Simulation summary

## rhombohedral C2 Sm1 Ta1 (#166)
r²SCAN results
D_calc: 10.72 g/cm^3
energy above the lowest-energy combination of other phases: 46 meV/atom
density of states at the Fermi level: 0.17 per eV per atom

## InSnCl3 (Pnma)
HSE06 results
calculated VBM–CBM gap: 3.43 eV

## Ce2RuCN2 (Immm)
r²SCAN results
D_calc: 8.27 g/cm^3
energy above the lowest-energy combination of other phases: 135 meV/atom
cohesive energy of the solid: 6.24 eV atom⁻¹
density of states at the Fermi level: 0.49 per eV per atom

## monoclinic Ge1 Hg2 Se4 (#7)
r2SCAN+rVV10 results
calculated VBM–CBM gap: 0.78 eV
expt.: Ge1 Hg2 Se4 (I-4): optical gap 1.17 eV (at an unstated temperature, by diffuse reflectance)

## tetragonal Al1 Ir2 Ta1 (#139)
PBEsol results
modulus of volume elasticity: 276 GPa
G: 104 GPa
Young's modulus: 276 GPa

## tetragonal Li2 Tl5 Tm1 (#123), compare: mixture
RPBE results
remark: 4f levels left out
GGA-RPBE atomic volume: 25.67 Å³/atom
RPBE enthalpy of formation ΔH_f at 0 K: -0.133 eV atom⁻¹

## tetragonal Au1 F4 Rb1 (#140)
DD-r2SCANH with spin-orbit coupling results
calculated VBM–CBM gap: 7.98 eV

## trigonal Ag2 Ba1 Mg1 O8 V2 (#147)
r²SCAN results
DOS effective mass of electrons m_de: 13.40 mₑ
electron effective mass in the lightest direction: 8.22 mₑ
electron effective mass in the heaviest direction: 10.01 mₑ
energy separation to the next conduction band at the CBM: 0.08 eV
hole density-of-states effective mass: 14.17 mₑ
lowest hole effective mass in any crystal direction: 2.08 mₑ

## A15 Mo3Si (Pm-3n)
a calculation of the electrons' pair interaction (RPA screening on LDA's bands, with Morel-Anderson retardation) results
Morel–Anderson pseudopotential for 25 meV phonons: 0.08

## NdN (Fm-3m)
r2SCAN+rVV10 results
D_calc: 7.70 g/cm^3
energy above the lowest-energy combination of other phases: -265 meV/atom
expt.: density 7.69 g/cm³ (cubic, theoretical density)

## K2Mg(CO3)2 (R-3m)
r²SCAN results
ion-clamped dielectric constant (r²SCAN): 2.47

## trigonal In2 O7 Tl2 V2 (#164)
r2SCAN+rVV10 results
mean atomic volume: 17.3 Å³/atom